Calculated properties

Task: estimate the optB88-vdW result for SrO2 in Immm (at 7.5 GPa).
Answer: calculated band gap 2.0 eV

Q: What does HSE06 give for orthorhombic Ru in Cmcm?
A: The calculated band gap is 0.0 eV.
In the lab, Ru (hexagonal, P63/mmc) shows a band gap of 0 eV (a metal, no gap).

Q: What does r2SCAN give for cubic CdZn3Te4 in P-43m (using the PbZn3Te4 cell parameters)?
A: The calculated band gap is 1.2 eV.

Q: What does HSE06 give for AlB2N3 in P63mc?
A: The calculated band gap is 5.2 eV.

Q: What does LDA give for monoclinic Ac4N2O2BrCl in Cm?
A: The calculated band gap is 1.5 eV.

Q: What does HSE06 give for tetragonal Sr2CuInO3S in P4/nmm (ε_biax = +0.8% in the (001) plane)?
A: The calculated band gap is 2.0 eV.
Experiment gives unstrained Sr2CuInO3S (P4/nmm) a band gap of 2.29 eV (powder, diffuse reflectance).

Task: estimate the MS2 result for cubic Na2LiGaF6 in Fm-3m.
Answer: calculated band gap 6.5 eV

Task: estimate the HSE06 result for rhombohedral Sc3In3YN7 in R3m.
Answer: calculated band gap 2.4 eV

Task: estimate the r2SCAN result for anhydrite (CaSO4) in Cmcm (+1.6% uniaxial strain along [100]).
Answer: calculated band gap 6.9 eV

Task: estimate the HSE06 result for tetragonal In2SbTe in P4/mmm (using the Sc2SbTe cell parameters).
Answer: calculated band gap 0.0 eV

Task: estimate the DD-RSH-CAM result for rhombohedral MgBi2HfO6 in R3.
Answer: calculated band gap 5.2 eV

Q: What does LDA give for rhombohedral MgTi2C in R3m?
A: The calculated band gap is 0.0 eV.

Task: estimate the HSE06 result for MgY2Cd in P4mm.
Answer: calculated band gap 0.0 eV

Task: estimate the M05-2X result for rhombohedral Na2Li2BaP2 in R-3m.
Answer: calculated band gap 3.5 eV

Task: estimate the LDA result for Ga2Al2PN3 in R3m.
Answer: calculated band gap 0.0 eV

Task: estimate the HSEsol result for orthorhombic SrMgLa2 in Pmm2 (using the CaMgLa2 cell parameters) (remark: doubtful: it relaxed to a cell whose proportions differ from the given one's by over 8%).
Answer: calculated band gap 0.0 eV

Q: What does HSE03 give for orthorhombic AuF2 in Cmce?
A: The calculated band gap is 0.0 eV.

Task: estimate the HSE06 result for hexagonal Mg3PtSi3Ge2 in P-62m (using the Mg3PtGa3Ge2 cell parameters).
Answer: calculated band gap 0.0 eV

Q: What does PBEsol+SOC give for CoCuPt8 in Cmmm?
A: The calculated band gap is 0.0 eV.

Task: estimate the AM05 result for orthorhombic In4GaP3Sb2 in Imm2.
Answer: calculated band gap 0.0 eV

Task: estimate the HISS result for monoclinic Al4SbAs3 in P21.
Answer: calculated band gap 1.0 eV

Task: estimate the optB86b-vdW result for orthorhombic ZrRhPtAu in Pmmm.
Answer: calculated band gap 0.0 eV

Task: estimate the LDA result for cubic SnSe2 in Fd-3m (remark: doubtful: the gap is so narrow that the bands may be crossed or inverted).
Answer: calculated band gap 0.1 eV
Measurements on SnSe2 (phase not stated) find a band gap of 1.0 eV (single crystal, indirect).

Task: estimate the SCAN+rVV10 result for ε-Ag3Sn in Pmmn (-2% biaxial strain in the (001) plane).
Answer: calculated band gap 0.0 eV
Measurements on unstrained Ag3Sn (Pmmn) find a band gap of 0 eV (a metal, no gap).

Q: What does r2SCAN give for hexagonal BaLaGa4 in P6/mmm?
A: The calculated band gap is 0.0 eV.

Task: estimate the PBE0-1/3 result for AlNbO4 in F-43m.
Answer: calculated band gap 8.1 eV

Q: What does B1WC give for monoclinic Na2H2S in C2/c?
A: The calculated band gap is 4.7 eV.

Task: estimate the PBEsol+SOC result for cubic Cu2In in Fd-3m.
Answer: calculated band gap 0.0 eV

Task: estimate the HSE06 result for tetragonal CrCu2Pd in P4/mmm.
Answer: calculated band gap 0.0 eV

Task: estimate the HSE06 result for Na2TlAsSe4 in I-42m.
Answer: calculated band gap 2.3 eV

Q: What does MN12-SX give for antifluorite K2Te (under uniaxial strain of +1.5% in the [001] direction)?
A: The calculated band gap is 2.2 eV.

Q: What does HSE06 give for hexagonal ScPtSn in P63mc?
A: The calculated band gap is 0.0 eV.